First-principles data

[ωB97X-D3(BJ)] gaseous [(InI3)2]⁺, doublet, rearranged, cation of: indium triiodide dimer: charge on each indium atom by Hirshfeld partitioning = 0.35 e, lowest I Hirshfeld atomic charge = -0.04 e, maximum Hirshfeld atomic charge q_max(I) = 0.12 e, unpaired spin population on each indium from Hirshfeld analysis = 0.01, minimum Hirshfeld spin population on any I atom = 0.00, highest Hirshfeld spin population among the iodine atoms = 0.48
[LAK with a full core hole on r2SCAN geometries] reduced-density amorphous InGaZnO4 (ρ = 4.75 g cm⁻³), O atom (neighbours Ga at 1.83 Å (which has 4 O), Zn at 1.86 Å (3 O), Ga at 1.92 Å (3 O); 2.27 Å from the defect) at an O vacancy (charge 0; the missing O was bonded to 1 In, 1 Ga and 1 Zn; nearest metals Ga at 1.5 Å, In at 1.9 Å, Zn at 2.2 Å, Ga at 3.3 Å and Ga at 3.4 Å) (remark: such values missed their lab check; a learned potential made the glass): shift in the O K-edge absorption threshold with respect to the same atom without the defect = -0.12 eV, defect-induced shift of the same atom's O K-edge absorption centroid = 0.15 eV
[r2SCAN ΔSCF on r2SCAN+rVV10 geometries] bare Ru(0001), C atom (in CH3S; bonded to 3 H and S) of reacted MeSH (split into CH3S (on Ru) and H (on Ru)), coverage 0.99 per nm² (remark: not checked against measurements; other products may be lower): core-level C 1s binding-energy shift (relative to C bonded to 3 H and S in gaseous MeSH, after adding the adsorbate-free surface's work function) = -1.68 eV, initial-state part of the C 1s shift (relative to C bonded to 3 H and S in gaseous MeSH, after adding the adsorbate-free surface's work function) = 1.29 eV, final-state (screening) part of the C 1s shift (relative to C bonded to 3 H and S in gaseous MeSH, after adding the adsorbate-free surface's work function) = -2.97 eV
[r2SCAN+rVV10] hydroxylated (-111) surface of monoclinic HfO2 with 2.3 terminal OH/nm² and 2.3 bridging OH/nm², band of the O-H stretch of OH bonded to Hf (one mode per cell) at the reacting site before the step O-H* + SiMe3Cl → O-SiMe3* + HCl, cell covering 1.3 square nanometres: average length of the stretching bonds = 0.961 angstrom, axial component of the bond's Cartesian interatomic force constant = 49.7 eV/Å²
[HSE06] β-trisilicon tetranitride (P63/m, #176), bismuth-on-silicon substitution, M_tot = 0 μ_B at q = +1, M_tot = 1 μ_B at q = 0 (remark: one charge is never the lowest (negative U)): (0/+) level relative to the valence band maximum = 2.16 eV, (0/+) level's depth below the conduction band minimum = 3.60 eV
[harmonic transition-state theory on RPBE//rev-vdW-DF2] BO* → B* + O* on Al/Co-terminated CoAl(110): decadic logarithm of the forward rate coefficient in s⁻¹ at 200 °C = -5.6, decadic logarithm of the forward rate coefficient in s⁻¹ at 300 °C = -2.6, decadic logarithm of the forward rate coefficient in s⁻¹ at 400 °C = -0.4, log10 of the backward rate constant in site⁻¹ s⁻¹ at 300 °C and unit coverages = 6.2
[PBE0-D3(BJ) on r2SCAN+rVV10 geometries] HfSiO4 in non-crystalline form, one Ar atom, lowest-energy interstitial site of one cell, centre 3.23 Å from the nearest pristine host atom, shortest contact with the host Ar···O 3.27 Å (remark: not checked against measurements; a learned potential made the glass): binding energy of the dissolved species in the host (free gas as zero, negative if bound) = -0.30 eV
[LDA on r2SCAN+rVV10 geometries] a free-standing (112) film of 8 cation layers cut from tetragonal (P42/nmc) Hf0.5Zr0.5O2, indexed on a 3.6 × 3.6 × 5.2 Å cell, Hf and Zr in alternate planes, with 3 × (O replaced by 2 F) on each face per 37 Å² cell (remark: not checked against measurements): E_rel of the parent crystal (reference: bulk monoclinic P21/c) = 84.7 meV per cation
[HSE06-D3//r2SCAN+rVV10] WCl5 on an amorphous SiO2 film surface with [OH] = 4.1 nm⁻², non-dissociative adsorption, θ = 0.69 nm⁻² (remark: the same calculation in r2SCAN+rVV10 missed its lab check; one small patch, and a learned potential made the glass; the surface is metastable, as it has a lower form): Ead (negative values indicate attraction to the surface) = -1.16 eV
[RPBE//rev-vdW-DF2] Cl transfer from Al(N(CH3)2)2Cl* to the Al/Rh-terminated RhAl(110) surface to give Al(N(CH3)2)2* and Cl*: forward activation barrier from the adsorbed reactant = 0.41 eV, transition-state energy referenced to the vapor-phase reactant = -0.69 eV
[ωB97M-V//ωB97X-D3(BJ)] the gas-phase dissociation CHCl2Br⁺ → CCl2Br⁺ + H (remark: not checked against measurements): ΔE_diss(0 K) = 1.34 eV
[r2SCAN] non-crystalline In–Ga–Zn oxide with [In]:[Ga]:[Zn] = 5:1:3, O atom (bonded to 2 In, 1 Ga and 1 Zn; to 3 In and 1 Ga without the defect; 3.68 Å from the defect) at an O vacancy holding two H (charge +2; as one H on metal and a hydroxyl; the missing O was bonded to 3 In and 1 Zn; nearest metals In at 2.1 Å, In at 2.1 Å, In at 2.6 Å, Zn at 2.7 Å and In at 3.6 Å) (remark: not checked against measurements; a learned potential made the glass; includes a lasting rearrangement of the glass; without the cell's charged background, about 0.2 eV higher per unit of positive charge; with the core hole its sign may differ): initial-state chemical shift of the O 1s binding energy from its mean in the defect-free film = -0.18 eV, initial-state chemical shift of the O 1s XPS binding energy from the same atom's defect-free value = 0.04 eV
[HSE06] diamond cubic Si (Fd-3m), Au on Si's site next to Sb on Si's site, net spin 1 μB at charge +1 and 2 μB at charge 0 (remark: the spin is unsure; such values missed their lab check): spectral width of the emission at T = 0 K (e⁻ capture, initial q = +1) = 0.11 eV, emission FWHM at 0 K for hole capture in charge state 0 = 0.09 eV
[HSE06 (partly with r2SCAN force constants) + T-matrix and Boltzmann transport] diamond (carbon), interstitial iron atom, defect charge -2, concentration 1e20 cm⁻³, carrier-phonon scattering not included (remark: the same calculation in r2SCAN missed its lab check on dopants that give free carriers; from a small supercell, whose images affect the defect strongly): kL (T = 200 K) = 880 W/m-K, kL (T = 400 K) = 371 W/m-K, kL (T = 600 K) = 321 W/m-K
[PBE0-D3(BJ)//ωB97X-D3(BJ)] gas-phase conversion of Al(C2H5)3 to Al(C2H5)2Cl via protonolysis by HCl with release of C2H6: reaction enthalpy ΔHr (298 K) = -183.0 kJ/mol
[RPBE//rev-vdW-DF2] dechlorination step TiCpCl3* + Al(CH3)2Cl* → TiCpCl2* + Al(CH3)2Cl2* on the Al termination of Al3Ti(110) (remark: an adsorbate has partly split; only an estimate, as no saddle converged): activation barrier from reactants adsorbed at infinite separation = 0.24 eV
[r2SCAN-D4//ωB97X-D3(BJ)] gaseous Al(iBu)2, name: diisobutylaluminium (remark: not checked against measurements): IP_vert = 6.64 eV, VEA = 0.50 eV, adiabatic EA = 0.94 eV, anion vertical detachment energy = 1.18 eV
[r2SCAN] beta-gallia, carbon-on-oxygen substitution, 3-fold Ga-coordinated O site, mean distance 1.87 Å, total magnetic moment 1 μB for q = +5 and 0 μB for q = +4 (remark: it has rearranged away from the named sites; the same atoms are lower as another defect; an unsure charge correction; one vibration describes it poorly; one charge would lose its carrier to a band; from an extrapolated curve; such barriers missed their lab check, and real ones can be far lower): Marcus electron-capture barrier, q = +5 = 0.47 eV
[r2SCAN] Cl segregated to the coincidence interface between Mo(001) and TiN(001), one solute per 0.79 nm² of interface, lattice-matched at 8:9 surface cells with a 45° twist, mismatch strain of -0.7% and -0.7% taken up by TiN (remark: not checked against measurements; an idealized interface, with no sites tried inside the TiN): solute segregation energy to the free TiN fracture surface relative to a substitutional site in bulk Mo (negative if bound) = -5.96 eV
[DD-RSH-CAM] CuAu-ordered Ga0.5Al0.5As, boron-on-aluminum substitution, ordered alloy: B–As nearest-neighbour bond length for charge 0 = 2.16 angstrom, Δr(B) from the lattice site, q = 0 = 0.01 angstrom
[r2SCAN ΔSCF] α-aluminium oxide (R-3c, #167), molybdenum-on-aluminum substitution, charge +3, atom: Al with 6 O at 1.79 to 2.10 Å, 2.8 Å from the defect (remark: such values missed their lab check, which had only other elements): ΔEB(Al 2p) relative to the perfect crystal = 1.48 eV, initial-state component of the aluminum 2p XPS chemical shift, referenced to the defect-free host = 1.53 eV, ΔEB(Al 2p) due to final-state effects (vs. the pristine host) = -0.05 eV
[RPBE//rev-vdW-DF2] the reaction MoCp(CO)2(NO)* + O* → MoCp(CO)(NO)* + CO2* on Mo(111) (remark: this method puts whole depositions too far uphill): surface reaction energy ΔE, each adsorbate in its own cell = -0.34 eV
[HSE06 on r2SCAN+rVV10 geometries] lanthanum-doped AlN, hexagonal BN-like polymorph with planarity enforced, 16.7% cation-site doping, epitaxially strained to the (0001) plane of the wurtzite phase at 0% biaxial strain, single Al40La8N48 SQS (remark: not checked against measurements): valence-band edge referenced to that of the wurtzite film, with anion-site alignment = 0.32 eV, conduction band minimum relative to that of the wurtzite film, aligned at the anions = -0.40 eV
[HSE06 ΔSCF on r2SCAN geometries] cubic scandium(III) oxide (Ia-3, #206), fluorine-on-oxygen substitution, charge -1, atom: Sc with 5 O at 2.04 to 2.26 Å and 1 F at 2.60 Å, 2.6 Å from the defect (remark: such values missed their lab check, which had only other elements): Sc 2p XPS chemical shift vs. the equivalent site in the defect-free crystal = -2.94 eV, Sc 2p BE shift referenced to the mean over Sc sites in the pristine host = -2.97 eV
[optB88-vdW//r2SCAN+rVV10] bare W(110), reaction [O]* + MoCl5 → Cl* + [O]MoCl4* at a full inhibitor layer of CF3COOH (bound by CF3COOH → C2OF3* + O* + ½ H2; 3.4 per nm²), 1.48 nm² cell (remark: not checked against measurements; other bonds change too): reaction energy to the adsorbed products, relative to the separated reactants = -1.70 eV, overall energy change of reaction from isolated reactants to isolated products = -0.14 eV
[one-shot HSE06 on r2SCAN+rVV10 orbitals and geometries] free-standing (001) slab of antipolar orthorhombic (Pbca) ZrO2 with 8 cation layers, Miller indices referred to a 10.1 × 5.3 × 5.1 Å cell, clean surface (remark: not checked against measurements; the k-mesh can miss a band edge): ionization energy averaged over both surfaces = 7.75 eV, Eea averaged over the two sides = 2.67 eV, computed band-gap energy (counting any surface states) = 5.08 eV
[HSE06] V_O–NH complex near the a-SiO2/a-InGaZnO4 interface (model 2), at a depth of 2.3 Å in amorphous InGaZnO4 from interface 1 (remark: one site in one model; the passivant doesn't stay bonded at the defect): integrated spin density in charge state +4 = 0.00 μB
[rev-vdW-DF2] MoB (molybdenum monoboride) (I41/amd, #141): cell volume per atom = 10.3 Å³ per atom [expt.: volume 10.23 Å³/atom (diffraction)]
[LDA] polar Pca2₁ phase of HfO2 with 6.25 cat.% Sc and compensating vacancies on 1.56% of O sites, coherently strained (001) film, 0% biaxial, disorder represented by one Hf30Sc2O63 quasirandom cell, single ferroelectric domain, 1-axis long, 3-axis parallel to the fluorite-referenced polarization (remark: not checked against measurements): piezoelectric modulus d33,f of a laterally clamped film along the surface normal = -3.30 pm/V
[ωB97M-V/C-PCM//B3LYP-D4 with no outer waters] [Fe(H2O)6]²⁺ + H3SiO4⁻ = [Fe(H3SiO4)(H2O)5]⁺ + H2O (aqueous), ligand, in any protonation state: silicate (remark: the same calculation in ωB97M-V/SMD missed its lab check): log10 of the stability constant at 25 °C = 16.8
[a collision-limit estimate on ωB97M(2)//PBE0-D3(BJ)] gas-phase reaction NbCl4Br → NbCl4 + Br (remark: not checked against measurements): common logarithm of an upper bound on the high-pressure-limit rate constant in s⁻¹ at 200 °C = -7.2, common logarithm of an upper bound on the high-pressure-limit rate constant in s⁻¹ at 300 °C = -3.1, common logarithm of an upper bound on the high-pressure-limit rate constant in s⁻¹ at 400 °C = -0.1
[scalar-relativistic Hartree-Fock] pair of neutral S and Ir atoms in vacuum, lowest unrestricted SCF solution located (remark: unlike r2SCAN's): net unpaired electron count at an internuclear distance of 1.2 Å = 3, net unpaired electron count at an internuclear distance of 1.6 Å = 3